Within DFT-PBEsol, Ta substituting for Hf in HfTi3Si4 (Pm) (1 in 4) is found to have a lattice constant a of 5.020 Å, a lattice constant b of 3.651 Å, a lattice constant c of 6.529 Å, a mean distance from the doped site to its 7 nearest neighbours of 2.647 Å and a change in volume per atom of -0.871 %.
A Si-for-In substitution in orthorhombic InTaO4 (#65) (biaxial ε∥ = +2% on (100) ≡ {110}_tet, doping level 1/4) was studied in DFT-PBE, where its lattice constant a equals 6.582 Å, its lattice constant b equals 7.239 Å, its lattice constant c equals 3.229 Å, its mean distance from the doped site to its 6 nearest neighbours equals 1.932 Å and its change in volume per atom equals -2.953 %.
monoclinic ordered Sn0.25Ge0.5Si0.25O2 (#3) was studied in DFT-PBEsol, where its lattice constant a equals 4.372 Å, its lattice constant b equals 5.377 Å and its lattice constant c equals 4.851 Å.
An Al-for-Si substitution (next to 4 Si) in trigonal GeSi2 (#156) (1 out of 16) was studied in DFT-r2SCAN, where its lattice constant a equals 3.907 Å, its lattice constant c equals 9.595 Å, its mean distance from the doped site to its 4 nearest neighbours equals 2.434 Å and its change in volume per atom equals 1.192 %.
Within DFT-PBEsol, rhombohedral HfZrCN (#160) is found to have a lattice constant a of 3.242 Å and a lattice constant c of 15.89 Å.
Within DFT-PBEsol, V3Co (Pm-3n) is found to have a lattice constant a of 4.590 Å. Experiment gives it a = 4.676 Å (A15).
Within DFT-PBE, rhombohedral ordered W0.25Mo0.75 (#166) is found to have a lattice constant a of 8.959 Å, a lattice constant c of 2.746 Å, a density of 12.31 g/cm³, a mean distance to the nearest neighbour of 2.744 Å and a shortest distance between two atoms of 2.744 Å.
NbMoSe3Te (P3m1) was studied in r2SCAN+rVV10, where its lattice constant a equals 3.444 Å and its lattice constant c equals 13.23 Å.
Within DFT-PBEsol, hexagonal ZrC (#194) is found to have a lattice constant a of 3.343 Å, a lattice constant c of 5.252 Å, a density of 6.745 g/cm³, a mean distance to the nearest neighbour of 2.334 Å and a mean distance from C to its 6 nearest neighbours of 2.334 Å. In experiments on ZrC (B1 (NaCl), Fm-3m), the density is 6.59 g/cm³.
A Hf-for-Ti substitution in orthorhombic TiTaMo4 (#38) (1 out of 6) was studied in DFT-PBE, where its lattice constant a equals 4.497 Å, its lattice constant b equals 3.198 Å, its lattice constant c equals 13.59 Å, its mean distance from the doped site to its 14 nearest neighbours equals 2.975 Å and its change in volume per atom equals 0.791 %.
Within DFT-PBEsol, Zn substituting for Pt in MnPtSb (F-43m) (12.5% Zn) is found to have a lattice constant a of 6.163 Å, a mean distance from the doped site to its 8 nearest neighbours of 2.698 Å and a change in volume per atom of 1.077 %.
Within DFT (LDA), TiAu4 (I4/m) is found to have a lattice constant a of 6.417 Å and a lattice constant c of 3.929 Å. When TiAu4 (I4/m) is measured, a = 6.46, c = 3.976 Å (X-ray diffraction).
Within DFT-r2SCAN, a Nb-for-Ta substitution in lacunar spinel GaTa4Se8 (with 25% niobium) is found to have a lattice constant a of 10.46 Å, a mean distance from the doped site to its 9 nearest neighbours of 2.776 Å and a change in volume per atom of 0.405 %.
Within DFT-PBEsol, an As-for-Si substitution in tetragonal CoNiSi4 (#123) (-1% equibiaxial strain parallel to (001), As doping level 6.25%) is found to have a lattice constant a of 3.733 Å, a lattice constant c of 5.464 Å, a mean distance from the doped site to its 4 nearest neighbours of 2.338 Å and a change in volume per atom of 0.951 %.
A Cl-for-S substitution (site 1 of 2) in monoclinic CsAg3S2 (#12) (1 out of 12) was studied in DFT-r2SCAN, where its lattice constant a equals 16.07 Å, its lattice constant b equals 4.304 Å, its lattice constant c equals 9.209 Å, its mean distance from the doped site to its 4 nearest neighbours equals 2.970 Å and its change in volume per atom equals 0.586 %.
Within DFT-PBEsol, Ga3YN4 (P-43m) is found to have a lattice constant a of 4.687 Å.
chalcopyrite MgSiN2 was studied in DFT-PBEsol, where its lattice constant a equals 4.611 Å, its lattice constant c equals 7.995 Å, its density equals 3.142 g/cm³, its mean distance to the nearest neighbour equals 1.840 Å and its shortest distance between two atoms equals 1.754 Å. Measurements on MgSiN2 (Pna21) find a density of 3140 kg/m³, or 3.14 g/cm³ (ceramic, 300 K).
Within rev-vdW-DF2, P substituting for S (next to 3 Mo) in MoCrS2Se2 (P3m1) (12.5% P) is found to have a lattice constant a of 3.199 Å, a lattice constant c of 12.21 Å, a mean distance from the doped site to its 3 nearest neighbours of 2.413 Å and a change in volume per atom of -2.473 %.
Within r2SCAN+D3(BJ), W3MoS8 (Pmm2) is found to have a lattice constant a of 3.169 Å, a lattice constant b of 12.38 Å and a lattice constant c of 5.490 Å.
orthorhombic GeS was studied in rev-vdW-DF2, where its lattice constant a equals 10.59 Å, its lattice constant b equals 3.669 Å, its lattice constant c equals 4.311 Å, its density equals 4.153 g/cm³, its mean distance to the nearest neighbour equals 2.453 Å and its mean spacing of the layers equals 5.293 Å. As measured, it has a = 10.44, b = 3.65, c = 4.3 Å (diffraction, on the paper's own axes) and a density of 4.24 g/cm³ (orthorhombic).
Within DFT-PBEsol, rhombohedral BaPtZnGa (#160) is found to have a lattice constant a of 4.403 Å and a lattice constant c of 16.98 Å.
A Sn-for-Al substitution (site 1 of 4) in monoclinic ordered AlTe0.5Se0.25S0.25 (#6) (+0.5% biaxial strain in the (100) plane (indexed on the ordered cell), 6.25% Sn doping) was studied in DFT-PBE, where its lattice constant a equals 6.220 Å, its lattice constant b equals 3.997 Å, its lattice constant c equals 9.571 Å, its mean distance from the doped site to its 4 nearest neighbours equals 2.744 Å and its change in volume per atom equals 1.525 %.
Within DFT-r2SCAN, a Nb-for-Hf substitution in D023 HfAl3 (with 25% niobium) is found to have a lattice constant a of 3.949 Å, a lattice constant c of 16.96 Å, a mean distance from the doped site to its 12 nearest neighbours of 2.852 Å and a change in volume per atom of -1.783 %.
Within rev-vdW-DF2, Si substituting for Sb (site 1 of 2) in GeSb2Te4 (R3m) (1 in 8) is found to have a lattice constant a of 4.230 Å, a lattice constant c of 41.38 Å, a mean distance from the doped site to its 6 nearest neighbours of 2.978 Å and a change in volume per atom of -1.995 %.